Simulation summary

formula; symmetry; case; functional; calculated E_gap [eV]; observed
tetragonal perovskite barium titanate; -; -; MN15; 5.08; band gap 3.1 eV (powder, diffuse reflectance)
PdPt6; R-3m; -; PBEsol; 0.00; -
cubic Mg7Sn; #225; -; HSE06; 0.00; -
In3Ga4AlP8; Pm; +4.5% shear strain between [100] and [010]; LDA; 0.88; -
β-CuCNS; #186; +1.12% shear strain between [0001] and [11-20]; HSE06; 3.49; unstrained CuCNS (P63mc): band gap 3.6 eV
tetragonal HfNiGeSi; #129; -; WC; 0.00; -
monoclinic Rb2InGaAs2O; #8; at 2 GPa; GLLB-SC; 2.01; -
Mg6SnO8; Fm-3m; -; DD-PBE0; 6.87; -